Lu2O2S (P-3m1): theory against experiment

Lattice constant a
- calculated, PBE: 3.701 Å
- calculated, PBEsol: 3.684 Å
- calculated, r²SCAN: 3.7 Å
- calculated, HSE06: 3.711 Å
- expt.: 3.709 Å (La2O3 type)
- expt.: 3.708 Å (powder XRD)
- expt.: 3.69 Å (hexagonal)

Density
- calculated, PBEsol: 9.088 g/cm³
- calculated, r²SCAN: 8.95 g/cm³
- calculated, PBE: 8.77 g/cm³
- calculated, rev-vdW-DF2: 8.92 g/cm³
- calculated, HSE06+D3: 9.15 g/cm³
- calculated, HSE06: 8.87 g/cm³
- calculated, r2SCAN+D4: 9.02 g/cm³
- calculated, r2SCAN+rVV10: 9.04 g/cm³
- expt.: 9.02 g/cm³ (hexagonal)

Band gap
- calculated, rev-vdW-DF2: 3.02 eV
- calculated, PBE: 3.08 eV
- calculated, PBEsol: 2.94 eV
- calculated, G0W0 with spin-orbit coupling: 4.68 eV
- calculated, GW (G0W0 from r2SCAN): 4.74 eV
- calculated, TM: 3.01 eV
- calculated, PBE+D3(BJ): 3.14 eV
- calculated, AM05: 2.98 eV
- calculated, r2SCAN+D4: 3.49 eV
- calculated, HSE06: 4.18 eV
- calculated, an optimally tuned hybrid with spin-orbit coupling: 4.91 eV
- calculated, r²SCAN: 3.48 eV
- calculated, r2SCAN+rVV10: 3.45 eV
- calculated, LDA: 2.81 eV
- expt.: 4.48 eV (optical gap, at an unstated temperature, by diffuse reflectance, on a powder)